Calculated properties

CrOCl (Pmmn) was studied in r²SCAN+U+rVV10 fit to orders, where its width of the magnon spectrum from mapping the energies of magnetic orders onto a spin model equals 37 meV and its θCW (fit to energies of magnetic configurations) equals 127 K. Experiment gives it a Curie-Weiss temperature of 19.2 K (from the magnetic susceptibility, on a single crystal).
Within r²SCAN+U fit to orders, rhombohedral potassium palladium chromium fluoride (KPdCrF₆) (R3) is found to have a width of the magnon spectrum from mapping the energies of magnetic orders onto a spin model of 109 meV, a θCW (fit to energies of magnetic configurations) of 202 K and a spin stiffness D (fit to magnetic orderings) of 86 meV Å².
CdCl2-type cobaltous chloride was studied in r²SCAN+U fit to orders, where its width of the magnon spectrum from mapping the energies of magnetic orders onto a spin model equals 9 meV, its θCW (fit to energies of magnetic configurations) equals 28 K, its spin-wave velocity (total-energy mapping) equals 0.3 km/s and its mean-field Néel temperature T_N from energy mapping equals 32 K. Measurements on it find a Curie-Weiss temperature of 38.1 K (CdCl2 type, magnetic susceptibility).
Within r²SCAN+U fit to orders, triclinic magnesium vanadium fluoride (MgVF₆) (P-1) is found to have a width of the magnon spectrum from mapping the energies of magnetic orders onto a spin model of 2 meV, a θCW (fit to energies of magnetic configurations) of 3 K and a spin stiffness D (fit to magnetic orderings) of 6 meV Å².
rhombohedral sodium chromium fluoride (NaCrF₆) (R-3) was studied in r²SCAN+U fit to orders, where its width of the magnon spectrum from mapping the energies of magnetic orders onto a spin model equals 5 meV, its θCW (fit to energies of magnetic configurations) equals 5 K and its spin stiffness D (fit to magnetic orderings) equals 8 meV Å².
Ni5MnO6 (P-3m1) was studied in r²SCAN+U fit to orders, where its width of the magnon spectrum from mapping the energies of magnetic orders onto a spin model equals 124 meV, its θCW (fit to energies of magnetic configurations) equals -426 K, its spin-wave velocity (total-energy mapping) equals 29.8 km/s and its mean-field Néel temperature T_N from energy mapping equals 438 K.
Within r²SCAN+U+rVV10 fit to orders, cubic potassium manganese trichloride is found to have a width of the magnon spectrum from mapping the energies of magnetic orders onto a spin model of 18 meV, a θCW (fit to energies of magnetic configurations) of -217 K and a spin-wave velocity (total-energy mapping) of 7.9 km/s. In experiments on KMnCl3 (β), the Curie-Weiss temperature is 1.5 K (fit above 24.3 K).
Within r²SCAN+U fit to orders, tetragonal potassium nickel palladium fluoride (K₂NiPdF₆) (P4/mbm) is found to have a width of the magnon spectrum from mapping the energies of magnetic orders onto a spin model of 240 meV, a θCW (fit to energies of magnetic configurations) of -688 K, a spin-wave velocity (total-energy mapping) of 51.1 km/s and a mean-field Néel temperature T_N from energy mapping of 792 K.
orthorhombic V₃OF₅ (Pmn2₁) (transition: Curie) was studied in r²SCAN fit to orders, where its width of the magnon spectrum from mapping the energies of magnetic orders onto a spin model equals 234 meV and its spin stiffness D (fit to magnetic orderings) equals 12 meV Å².
tetragonal CsCrBrCl₂ (P4/mbm) was studied in r²SCAN+U+rVV10 fit to orders, where its width of the magnon spectrum from mapping the energies of magnetic orders onto a spin model equals 82 meV, its θCW (fit to energies of magnetic configurations) equals 319 K and its spin stiffness D (fit to magnetic orderings) equals 175 meV Å².
cubic perovskite caesium manganese chloride was studied in r²SCAN+U+rVV10 fit to orders, where its width of the magnon spectrum from mapping the energies of magnetic orders onto a spin model equals 13 meV, its θCW (fit to energies of magnetic configurations) equals -153 K and its spin-wave velocity (total-energy mapping) equals 5.6 km/s. As measured, CsMnCl3 (trigonal, R-3m) has a Curie-Weiss temperature of -145 K.
KTlCr2Se4 (P2/m) was studied in r²SCAN fit to orders, where its width of the magnon spectrum from mapping the energies of magnetic orders onto a spin model equals 83 meV and its θCW (fit to energies of magnetic configurations) equals 319 K.
CoPtF6 (R-3) was studied in r²SCAN+U fit to orders, where its width of the magnon spectrum from mapping the energies of magnetic orders onto a spin model equals 3 meV, its θCW (fit to energies of magnetic configurations) equals 11 K and its spin stiffness D (fit to magnetic orderings) equals 13 meV Å².
Within r²SCAN+U fit to orders, Tl2Mn2O7 (Fd-3m) is found to have a width of the magnon spectrum from mapping the energies of magnetic orders onto a spin model of 49 meV, a θCW (fit to energies of magnetic configurations) of 211 K and a spin stiffness D (fit to magnetic orderings) of 75 meV Å². In experiments on it, the Curie-Weiss temperature is 175 K.
CsCrCl3 (I4/mcm) was studied in r²SCAN+U+rVV10 fit to orders, where its width of the magnon spectrum from mapping the energies of magnetic orders onto a spin model equals 79 meV, its θCW (fit to energies of magnetic configurations) equals 294 K and its spin stiffness D (fit to magnetic orderings) equals 121 meV Å².
tetragonal potassium iron fluoride (K₂FeF₄) (I4/mmm) was studied in r²SCAN+U fit to orders, where its width of the magnon spectrum from mapping the energies of magnetic orders onto a spin model equals 14 meV, its θCW (fit to energies of magnetic configurations) equals -112 K, its spin-wave velocity (total-energy mapping) equals 6.3 km/s and its mean-field Néel temperature T_N from energy mapping equals 109 K.
Within r²SCAN+U fit to orders, VO2 (P21/c) is found to have a width of the magnon spectrum from mapping the energies of magnetic orders onto a spin model of 142 meV, a θCW (fit to energies of magnetic configurations) of 181 K and a spin stiffness D (fit to magnetic orderings) of 189 meV Å². In the lab, it shows a Curie-Weiss temperature of -720 K.
KV(SO4)2 (R-3) was studied in r²SCAN+U fit to orders, where its width of the magnon spectrum from mapping the energies of magnetic orders onto a spin model equals 2 meV and its θCW (fit to energies of magnetic configurations) equals 4 K.
Within r²SCAN+rVV10 fit to orders, CrSiTe3 (R-3) is found to have a width of the magnon spectrum from mapping the energies of magnetic orders onto a spin model of 55 meV and a θCW (fit to energies of magnetic configurations) of 160 K.
Within r²SCAN+U fit to orders, cubic manganese indium oxide (Mn₂In₂O₇) (Fd-3m) is found to have a width of the magnon spectrum from mapping the energies of magnetic orders onto a spin model of 44 meV and a spin stiffness D (fit to magnetic orderings) of 72 meV Å².
Within r²SCAN+U+rVV10 fit to orders, orthorhombic potassium tetrachlorochromate(II) (Cmce) is found to have a width of the magnon spectrum from mapping the energies of magnetic orders onto a spin model of 97 meV and a θCW (fit to energies of magnetic configurations) of 376 K.
rutile MnF2 (P42/mnm) was studied in r²SCAN+U fit to orders, where its width of the magnon spectrum from mapping the energies of magnetic orders onto a spin model equals 9 meV, its θCW (fit to energies of magnetic configurations) equals -65 K, its spin-wave velocity (total-energy mapping) equals 2.6 km/s and its mean-field Néel temperature T_N from energy mapping equals 77 K. When it is measured, the Curie-Weiss temperature is -80 K (approximate, magnetic susceptibility).
VOBr2 (Imm2) was studied in r²SCAN+U+rVV10 fit to orders, where its width of the magnon spectrum from mapping the energies of magnetic orders onto a spin model equals 25 meV, its θCW (fit to energies of magnetic configurations) equals 30 K and its spin stiffness D (fit to magnetic orderings) equals 26 meV Å².
KNiCoF6 (Pmmm) was studied in r²SCAN+U fit to orders, where its width of the magnon spectrum from mapping the energies of magnetic orders onto a spin model equals 104 meV, its θCW (fit to energies of magnetic configurations) equals -550 K, its spin-wave velocity (total-energy mapping) equals 29.4 km/s and its mean-field Néel temperature T_N from energy mapping equals 523 K.
Within r²SCAN+U fit to orders, monoclinic cesium manganese chloride (CsMnCl₄) (P2₁/c) is found to have a width of the magnon spectrum from mapping the energies of magnetic orders onto a spin model of 60 meV, a θCW (fit to energies of magnetic configurations) of 219 K, a spin-wave velocity (total-energy mapping) of 3.3 km/s and a mean-field Néel temperature T_N from energy mapping of 239 K.
Within r²SCAN+U fit to orders, monoclinic actinium cobalt manganese oxide (Ac₂CoMnO₆) (C2/m) is found to have a width of the magnon spectrum from mapping the energies of magnetic orders onto a spin model of 186 meV, a θCW (fit to energies of magnetic configurations) of 480 K and a spin stiffness D (fit to magnetic orderings) of 157 meV Å².
Within r²SCAN+U+rVV10 fit to orders, tetragonal barium calcium cobalt oxide (BaCaCo₂O₅) (P4/nbm) is found to have a width of the magnon spectrum from mapping the energies of magnetic orders onto a spin model of 125 meV, a θCW (fit to energies of magnetic configurations) of -1104 K and a spin-wave velocity (total-energy mapping) of 41.5 km/s.
tetragonal Na₃Mn₃SbP₂ (P4/nmm) (transition: Néel) was studied in r²SCAN+rVV10 fit to orders, where its width of the magnon spectrum from mapping the energies of magnetic orders onto a spin model equals 207 meV.
Within r²SCAN+U fit to orders, gaspéite (nickelous carbonate) is found to have a width of the magnon spectrum from mapping the energies of magnetic orders onto a spin model of 7 meV, a θCW (fit to energies of magnetic configurations) of -9 K, a spin-wave velocity (total-energy mapping) of 1.7 km/s and a mean-field Néel temperature T_N from energy mapping of 25 K.
LaMnO3 (P21/c) was studied in r²SCAN+U fit to orders, where its width of the magnon spectrum from mapping the energies of magnetic orders onto a spin model equals 229 meV, its θCW (fit to energies of magnetic configurations) equals 858 K and its spin stiffness D (fit to magnetic orderings) equals 238 meV Å². Experimentally, LaMnO3 (Pnma) has a Curie-Weiss temperature of 40 K.
Within r²SCAN+U fit to orders, TlFeF4 (P4/mmm) is found to have a width of the magnon spectrum from mapping the energies of magnetic orders onto a spin model of 47 meV, a θCW (fit to energies of magnetic configurations) of -471 K, a spin-wave velocity (total-energy mapping) of 18.9 km/s and a mean-field Néel temperature T_N from energy mapping of 449 K.
Within r²SCAN+U+rVV10 fit to orders, BaMnCl4 (Cmc21) is found to have a width of the magnon spectrum from mapping the energies of magnetic orders onto a spin model of 9 meV, a θCW (fit to energies of magnetic configurations) of -98 K and a spin-wave velocity (total-energy mapping) of 5.8 km/s.